- orthorhombic MgSiN2 (space group Pna21), (100) surface, 10.6 Å film: LDA IP 5.07 eV
- hcp Ru (space group P63/mmc), (0001) surface, 10.6 Å film: PBE density of states within about 0.2 eV of the Fermi energy 1.194 states/eV per atom
- tetragonal germanium dioxide(100) (space group P43212), thickness t = 7.5 Å: vdW-DF-cx IP 7.23 eV
- monoclinic AlInCu2O4 (space group P2/m): LDA Voigt–Reuss–Hill shear modulus 57.86 GPa, VRH Young's modulus 155.9 GPa, polycrystalline Poisson's ratio ν (Hill average) 0.348
- HfNI (space group R-3m), sheet, 2 layers: PBE+D3(BJ) IP 4.96 eV
- rhombohedral germanium monosulfide (space group R3m), neutral S vacancy defect (VS), 32-site supercell, μ_Ge at the Ge-rich limit: WC (remark: doubtful) E_form 1.55 eV
- wurtzite boron nitride(10-10), thickness t = 6.6 Å: PBE CBM depth below vacuum 1.26 eV; vs measured: BN (cubic, F-43m): electron affinity = -0.3 eV
- rhombohedral B2NP(11-20) (space group R3m), thickness t = 10.2 Å: HSE06 (remark: doubtful: the step to a band edge, which was taken from another method's bands, may not hold here) computed minimum direct band gap 1.614 eV
- CoNiSi (space group Pnma): PET-OMat-S (machine-learned potential) average volume per atom 10.8 A^3/atom
- trigonal Sn2CuAuPd(11-20) (space group P3m1), thickness t = 8.9 Å: r2SCAN surface energy per unit area 0.73 J/m^2
- tetragonal Ga3In2As5(100) (space group I-4m2), thickness t = 8.2 Å: r2SCAN computed energy gap 1.17 eV; vs measured: Ga0.6In0.4As (alloy, F-43m): band gap = 0.9 eV (polycrystal, direct, n-type, extrapolated to 0 K, optical absorption)
- monoclinic AlScIn4N6 (space group Cm): MACE-MPA-0 (machine-learned potential) E_f -0.47 eV atom⁻¹
- cubic yttrium hexaboride (space group Pm-3m), neutral Y vacancy defect (VY), 28-atom simulation cell: PBEsol density of states within about 0.4 eV of the Fermi energy 0.061 states/eV per atom
- orthorhombic TiZrHfN3 (space group Imm2): SevenNet-0 (machine-learned potential) average volume per atom 11.3 A^3/atom
- triclinic VTaO5 (space group P1): PET-OMAD-S (machine-learned potential) average volume per atom 12.9 A^3/atom; vs measured: VTaO5 (Pnma): volume = 16.19 Å³/atom (diffraction)
- orthorhombic titanium dioxide (space group Pnma), neutral O vacancy defect (VO) (3-fold site), 24-site supercell, μ_O at the O-rich limit: PBE E_form 5.05 eV
- trigonal PtSeTe(11-20) (space group P3m1), thickness t = 5.9 Å: PBE surface energy per unit area 0.68 J/m^2
- orthorhombic Zn2HgSe3(100) (space group Imm2), thickness t = 6.1 Å: PBEsol IP 5.57 eV
- Sc2InAlN4 (space group Pmmm): PBEsol computed energy gap 0.80 eV
- tetragonal VTiC2 (space group P4/mmm), Mn substituting for Ti (Mn_Ti), 1/8 substitution: PBEsol substitution energy 2.41 eV
- orthorhombic NiIrSi2 (space group Pmc21): PBE incompressibility 185 GPa
- black arsenic: PBE+D3(BJ) average volume per atom 21.7 A^3/atom; vs measured: volume = 22.13 Å³/atom (diffraction)
- RhAl3 (space group Pm-3m), (111) surface, 17.7 Å film: rSCAN (remark: doubtful: it includes the strain energy of another functional's geometry) surface energy per unit area 0.59 J/m^2
- AlN (space group Cmc21), Cd substituting for Al, under +3% of biaxial strain in the (10-10) plane, 12.5% Cd: PBE+D3 total spin magnetic moment of the cell 1 Bohr magnetons, maximum site-projected spin moment 0.101 Bohr magnetons